* WNbC2 (110) (space group P4/mmm), 4.4 Å film: optB86b-vdW work function φ 4.09 eV
* GeSi9 (space group R3m), As-on-Si substitution (As_Si) (site 4 of 9), 1 in 27: PBE computed largest energy gap near the Fermi level 0.481 eV, computed electronic gap between occupied and empty levels 0.000 eV
* MoTiN2 (10-10) (space group P-3m1), 7.4 Å film: PBE work function φ 4.22 eV
* Mn3CdLi2O8 (space group R-3m): PBE lattice parameter along the a axis 5.795 Å, c-axis lattice parameter 16.57 Å
* SbNbS4 (space group P3m1), Ti-on-Nb substitution (Ti_Nb), 1 in 4: LDA density of states within about 0.4 eV of the Fermi energy 0.530 states/eV per atom
* BiNbLi2O6 (space group R3): HSE06@PBE (remark: doubtful) computed largest energy gap near the Fermi level 2.937 eV
* Ge2SnN4 (space group R3m): PBEsol (remark: doubtful) static relative permittivity 17.7
* GeSb2S2Te2 (space group R3m): rev-vdW-DF2 lattice parameter along the a axis 4.090 Å, c-axis lattice parameter 39.05 Å, mass density 5.596 g/cm3, mean nearest-neighbour distance 2.841 Å, mean spacing of neighbouring layers 13.02 Å
* alpha-cristobalite silica (001) (space group P41212), 7.1 Å film: PBE VBM depth below vacuum 8.14 eV [experimental value: SiO2 (amorphous): ionisation energy = 9.4 eV]
* M'-yttrium tantalate (010), 11.1 Å film: HSE06@PBE VBM depth below vacuum 8.79 eV
* tin disulfide (space group Fd-3m), neutral Sn vacancy (V_Sn), 48-atom cell: r2SCAN net spin magnetic moment per cell 2 Bohr magnetons, max. atomic spin moment ms 0.483 Bohr magnetons
* TiCu2Co (110) (space group P4mm), 6.4 Å film: PBE (remark: doubtful) density of states within about 0.2 eV of the Fermi energy 0.479 states/eV per atom
* Bi2YO4Br (space group P4/mmm): MACE-MPA-0+D3(BJ) (machine-learned potential) atomic volume 17.2 Å^3/atom [experimental value: volume = 17.10 Å³/atom (diffraction)]
* arsenic trisulfide, ultrathin sheet: HSEsol E_vac − E_CBM 3.46 eV
* wurtzite mercury selenide (11-20), 8.7 Å film: PBE (remark: doubtful: it includes the strain energy of another functional's geometry) surface energy γ 0.09 J m⁻²
* NiPdSi2 (100) (space group Pmn21), 8.5 Å film: PBEsol density of states within about 0.2 eV of the Fermi energy 0.400 states/eV per atom